Calculated properties

r²SCAN+rVV10 run on Cr2Hf (P6_3/mmc), (10-10)-oriented surface, 13.0 Å thick film finished: work function = 3.80 eV
GGA-PBEsol run on ordered In0.8Ga0.2P0.2As0.8 (I-4m2) (remark: doubtful) finished: C44 = 37.96 GPa, Hill-averaged Poisson ratio = 0.294, Vickers hardness HV from an empirical formula = 4.318 GPa, vL (polycrystal) = 4.265 km/s, polycrystalline transverse sound velocity = 2.305 km/s, Debye temperature (elastic) = 256.8 K
HSE06@PBE run on delta-GaSe (P63mc) finished: theoretical largest Eg near the Fermi energy = 1.516 eV, theoretical HOMO-LUMO energy gap ΔEHL = 1.516 eV [observed: GaSe (P63mc): band gap 3.0 eV (film, 2 layers, 77 K, scanning tunnelling spectroscopy)]
GGA-PBE run on YGa2 (P6/mmm), (11-20) surface, 8.5 Å film (remark: doubtful) finished: D(E) averaged from about 0.2 eV below to about 0.2 eV above EF = 0.782 states/eV per atom
GGA-PBEsol run on cubic Mg2Ge finished: formation energy = -0.28 eV atom⁻¹ [observed: formation enthalpy -115.2 kJ/mol (cubic, 298 K)]
GGA-PBE run on AlB2-type VB2 (P6/mmm), (11-20) surface, 4.5 Å film finished: D(E) averaged from about 0.2 eV below to about 0.2 eV above EF = 0.514 states/eV per atom
PBE+D3 run on ordered In0.6Al0.4As0.8Sb0.2 (R3m), (11-20)-oriented surface, 8.6 Å thick film finished: ionisation energy = 4.85 eV
GGA-PBE run on fcc Au, (1 1 0)-oriented surface, 13.3 Å thick film finished: D(E) averaged from about 0.2 eV below to about 0.2 eV above EF = 0.277 states/eV per atom